When Hf2ScN3 in P63/mmc is calculated with r2SCAN, the E_form is -1.93 eV/atom.
When MoB2S4 in P3m1 is calculated with G0W0 with the Wannier-Mott model (from r2SCAN) (remark: with the binding by the Wannier-Mott model), the lowest direct exciton energy (G0W0+BSE) is 2.30 eV.
We ran HSE06+D3 on (Se4)(SO3F)2 in P-1 and found that its total magnetic moment per atom is 0.00 μB per atom.
When Al3Ge10P3 in Pmm2 is calculated with HSE06, the calculated Eg is 0.84 eV.
When FeMnB6 in P-6m2 is calculated with r2SCAN, the mean atomic volume is 7.4 A^3/atom.
We ran r2SCAN on In2TlS4 in Fd-3m and found that its transport spin polarization (negative if minority spins dominate) is 0.00 %, its minimum plasma energy ħω_p over all directions is 2.54 eV, its ωp (maximum over directions) is 2.54 eV, its resistivity–mean free path product is 35.6 10⁻¹⁶ Ω m², its ρ × λ (best axis) is 35.6 10⁻¹⁶ Ω m² and its resistivity × electron MFP, worst axis is 35.6 10⁻¹⁶ Ω m².
We ran r2SCAN on Rh6Sn5Bi in P3 and found that its E_form is -0.35 eV/atom.
We ran r2SCAN+rVV10 on SnZrCa2N4 in R-3m and found that its E_form is -1.27 eV/atom.
When Al3Ga2CuMo2 in P-4m2 is calculated with revTPSS, the E_form is -0.29 eV/atom.
When GeS2 in Cmmm is calculated with r2SCAN, the ion-clamped dielectric constant (r²SCAN) is 4.87.
When Ag2Ba3Si2Te8 in I-42d is calculated with r2SCAN+rVV10, the mean atomic volume is 34.2 A^3/atom.
When Cu2HgSnSe4 in P-421m is calculated with r2SCAN+rVV10, the mean atomic volume is 24.4 A^3/atom. In experiments on Cu2HgSnSe4 (I-42m), the volume is 24.25 Å³/atom (diffraction).
We ran PBEsol on the (01-13) surface of In3Li2Ge3 in P-3m1 and found that its workfunction is 3.78 eV.
We ran r2SCAN+U on CuGd3O6 in P-1 and found that its lowest optical phonon frequency at Γ is 73 1/cm.
We ran r2SCAN on Nb5TcNi2B6 in Cm and found that its K0 is 277 GPa.
When Bi2CdPt2Lu in I-42d is calculated with r2SCAN+rVV10, the mean atomic volume is 23.7 A^3/atom.
When Ga3Fe2N5 in Cmc21 (temperature: 300) is calculated with Boltzmann equation in r2SCAN, the average phonon linewidth-to-frequency ratio at 300 K from the Boltzmann transport equation with r2SCAN is 0.26 % and the relative coherence contribution to the lattice thermal conductivity at 300 K (BTE, r2SCAN) is 0.48 %.
When K5MnZrTaO5F6 in P4/nmm is calculated with PBEsol+U (remark: without LO-TO splitting), the highest Γ-point phonon frequency is 860 1/cm.
We ran r2SCAN+U on V2Mn2BaO8 in R-3 and found that its shear modulus G is 39 GPa and its Young's modulus E is 99 GPa.
When the (110) surface of Ga4ON3 in P-43m is calculated with r2SCAN, the surface energy per unit area is 0.58 J/m².
We ran r2SCAN on CuNd3BaTe4 in R3m and found that its CIELAB a* − b* is -2.0.
When the (100) surface of LiHf2S4 in Fd-3m is calculated with r2SCAN+rVV10, the surface energy per unit area is 0.74 J/m².
We ran r2SCAN+U on FeGeO3 in P2/m and found that its mean atomic volume is 14.1 A^3/atom. Measurements on FeGeO3 (C2/c) find a volume of 11.36 Å³/atom (diffraction).
When Bi12Ir15Sb5S16 in R3 is calculated with Meep, on r2SCAN+rVV10 with the gap of HSE06, the wire-grid PER at 248 nm is 37.7 dB and the transmission of the wire grid at 248 nm is 44 %.
We ran r2SCAN+U on RbNiO2 in C2/m and found that its shear modulus G is 16 GPa and its Young's modulus E is 43 GPa.
We ran r2SCAN on SrTeO3 in P21/c (nonmagnetic calculation) and found that its crystal density is 5.11 g/cm³ and its energy of cohesion is 4.59 eV/atom. As measured, SrTeO3 (phase not stated) has a density of 4.82 g/cm³.
We ran rev-vdW-DF2 on Ba8Bi3C6H6Te3I4F15 in P3 and found that its total magnetic moment per atom is 0.00 μB per atom.
When AlMnCaF7 in P2/m is calculated with PBEsol, the highest magnetic moment on any atom is 4.05 μ_B, the saturation magnetization is 0.00 T and the ferromagnetic stabilization energy relative to the lowest competing magnetic order is -10 meV per magnetic atom.
We ran r2SCAN on As2S3 in Pmn21 and found that its ion-clamped dielectric constant (r²SCAN) is 5.93. Experiment gives As2S3 (phase not stated) an electronic permittivity of 7.5.
We ran r2SCAN on MnFeB in C2/m and found that its K0 is 181 GPa.
When alpha-MnS in Fm-3m is calculated with derived from displacements and Berry phases for the dielectric response (r2SCAN+rVV10), the average frequency of the IR-active modes is 186 1/cm.
We ran r2SCAN on Sc3SiTe2 in P-3m1 and found that its crystal density is 4.82 g/cm³, its energy above the lowest-energy combination of other phases is 42 meV per atom, its energy of cohesion is 4.71 eV/atom and its electronic density of states at the Fermi level N(EF) is 0.40 per eV per atom.